{"compound": "B₄P₃Sb", "space_group": "Amm2", "system": "uniaxial [100] strain of +0.75%", "method": "r2SCAN", "energy relative to the unstrained cell [meV/atom]": 0.714, "uniaxial stress, positive in tension [GPa]": 2.429}
{"compound": "cesium lanthanum bismuth sulfide (Cs₂LaBiS₄)", "space_group": "P2/m", "method": "r2SCAN+D4", "remark": "without LO-TO splitting", "highest zone-center phonon frequency [cm⁻¹]": 258}
{"compound": "barium gold germanide (BaAuGe)", "space_group": "P6̄m2", "method": "r2SCAN", "remark": "doubtful: two programs disagree under PBEsol", "resistivity at 300 K [μΩ cm]": 73.9}
{"compound": "CaHgI2", "space_group": "R-3m", "system": "+3% biaxial strain in the (11-20) plane", "method": "r2SCAN", "remark": "without LO-TO splitting", "highest zone-center phonon frequency [cm⁻¹]": 208}
{"compound": "Cu₃AsS₄", "space_group": "P4̄3m", "system": "under biaxial strain of +1.6% in the (001) plane", "method": "PBEsol", "density of states within about 0.2 eV of the Fermi level [states/eV per atom]": 0.331, "energy relative to the unstrained cell [meV/atom]": 2.392, "mean in-plane stress, positive in tension [GPa]": 1.335}
{"compound": "YZr4O9", "space_group": "P1", "system": "at 10 GPa", "method": "r2SCAN", "lowest optical phonon at the zone centre (negative if imaginary) [cm⁻¹]": 117.1}
{"compound": "Ti3Ta6Mo2W", "space_group": "Immm", "method": "r2SCAN", "density [g/cm³]": 12.96, "mean distance to the nearest neighbour [Å]": 2.729, "lattice constant a [Å]": 4.625, "lattice constant b [Å]": 9.124, "lattice constant c [Å]": 9.750, "mean distance from Mo to its 8 nearest neighbours [Å]": 2.763}
{"compound": "Ac₂SeSBr₂", "space_group": "P4̄m2", "method": "r2SCAN-L", "remark": "doubtful: it includes the strain energy of another functional's geometry", "energy of mixing from AcSBr and AcSeBr in the P4/nmm structure [meV/atom]": 11.21}
{"compound": "Hf-Ni-Al compound HfNi₆Al", "space_group": "P4/mmm", "method": "r2SCAN+SOC", "volume [Å³ per atom]": 11.7}
{"compound": "Sr-La-Cd-In compound SrLaCdIn", "space_group": "F4̄3m", "method": "HSE06", "remark": "doubtful: it includes the strain energy of another functional's geometry", "formation energy [eV per atom]": -0.46}
{"compound": "Co6ZnGaSn4", "space_group": "P6/mmm", "method": "HSE06", "density of states within about 0.4 eV of the Fermi level [states/eV per atom]": 0.276, "spin polarisation near the Fermi level [%]": -12.22, "largest spin moment on one atom [μB]": 1.717}
{"compound": "Nb₂TiCN₂", "space_group": "I4/mmm", "method": "PET-OMat-S (machine-learned potential)", "formation energy [eV per atom]": -1.03}
{"compound": "In₃SbSe₂", "space_group": "I4/mmm", "system": "uniaxial [110] strain of +1.6%", "method": "HSE06", "volume [Å³ per atom]": 26.3}
{"compound": "Al₇As₅Sb₂", "space_group": "R3m", "system": "under 6 GPa pressure", "method": "r2SCAN+SOC", "calculated band gap [eV]": 0.37}
{"compound": "SrCaAl4O8", "space_group": "F-43m", "method": "r2SCAN", "formation energy [eV per atom]": -3.08}
{"compound": "Ca₄SeTe₃", "space_group": "Cmmm", "system": "uniaxial [010] strain of -1.5%", "method": "HSE06", "calculated band gap [eV]": 2.29}
{"compound": "Sc2Sb", "space_group": "P4/nmm", "method": "r2SCAN+rVV10", "volume [Å³ per atom]": 23.1, "experiment": "volume = 23.09 Å³/atom (293 K, diffraction)"}
{"compound": "Ti-Mn-Pd compound Ti₃Mn₂Pd", "space_group": "P4/mmm", "system": "cell parameters taken from Hf₃Mn₂Pd", "method": "HSE06", "lowest optical phonon at the zone centre (negative if imaginary) [cm⁻¹]": 87.26}
{"compound": "Ca₂H₃Br", "space_group": "P3̄m1", "method": "BLYP", "volume [Å³ per atom]": 16.0}
{"compound": "Pt2Pd2Ag", "space_group": "C2/m", "method": "PET-MAD-S 1.6 (machine-learned potential)", "volume [Å³ per atom]": 15.5}
{"compound": "Ca₂TeCl₂", "space_group": "P3̄m1", "method": "r2SCAN", "mean electron effective mass [electron masses]": 0.55}
{"compound": "potassium sulfide (KS)", "space_group": "Immm", "method": "AM05", "calculated smallest direct gap [eV]": 1.920}
{"compound": "Sn2CuO2Cl2", "space_group": "C2/m", "method": "rVV10", "net magnetic moment [μB per atom]": 0.13}
{"compound": "Ta-Ru compound Ta₃Ru", "space_group": "Cmcm", "method": "r2SCAN", "calculated band gap [eV]": 0.00}
{"compound": "Ti-Mo compound TiMo₂", "space_group": "Fmmm", "method": "PET-OMAD-S (machine-learned potential)", "remark": "without LO-TO splitting", "highest zone-center phonon frequency [cm⁻¹]": 228}
{"compound": "CdZn₄SSe₄", "space_group": "I4̄m2", "method": "evGW@r2SCAN", "calculated band gap [eV]": 2.64}
{"compound": "MgAl2Se4", "space_group": "I-42m", "system": "-1.5% biaxial strain in the (001) plane", "method": "GW (G0W0 from r2SCAN)", "calculated smallest direct gap [eV]": 3.921}
{"compound": "MoRu2Ni", "space_group": "P-6m2", "method": "SevenNet-l3i5 (machine-learned potential)", "elastic constant C44 [GPa]": 31.80, "Poisson's ratio (Hill average)": 0.404, "longitudinal speed of sound in a polycrystal [km/s]": 5.373, "transverse speed of sound in a polycrystal [km/s]": 2.158, "elastic Debye temperature [K]": 303.9}
{"compound": "Mg-Hf-Zr compound Mg₃Hf₄Zr₂", "space_group": "P1̄", "method": "PBEsol", "bulk modulus [GPa]": 78}
{"compound": "K₃SbTe₃", "space_group": "R3m", "method": "AM05", "remark": "doubtful", "mean electronic relative permittivity": 5.580, "long-wavelength refractive index (mean over directions)": 2.362}
{"compound": "AgAlSnTe4", "space_group": "I-4", "method": "BEEF-vdW", "hole mass (harmonic mean over directions) [m_e]": 0.230}
{"compound": "barium magnesium oxide (Ba₃MgO)", "space_group": "Pm3̄m", "system": "under biaxial strain of +2% in the (001) plane", "method": "HSE06", "calculated band gap [eV]": 0.00}